Computed values

r2SCAN run on cubic BAs (space group F-43m) finished: ΔE_f = -0.10 eV/atom
revPBE run on RuB2-type OsB2 finished: volume = 9.3 Å³ per atom [lab value: volume 9.18 Å³/atom (diffraction)]
r2SCAN+D4 run on CoCO3 (space group R-3c) finished: B_0 = 139 GPa [lab value: bulk modulus 125 GPa]
PBE0 run on filled skutterudite CeFe4P12 (space group Im-3) finished: ΔE_f = -0.47 eV/atom
PBE run on LaVO4 (space group P21/c) (remark: the highest polar mode's) finished: TO phonon frequency at Γ = 851 cm-1
PBE0 run on CoSb2O6 (space group P42/mnm) finished: calculated minimum vertical gap between the valence and conduction bands = 2.74 eV [lab value: optical gap 1.82 eV (powder, UV-visible spectroscopy)]
BEEF-vdW run on C14 TiCr2 finished: orientation-averaged shear modulus G = 70.7 GPa, tensile modulus (isotropic) = 189 GPa, Poisson's ratio (polycrystalline average) = 0.339, elastic modulus C11 = 311 GPa, elastic modulus C12 = 139 GPa, elastic modulus C13 = 145 GPa
rVV10 run on RhSn2 (space group I4/mcm) finished: ΔE_f = -0.33 eV/atom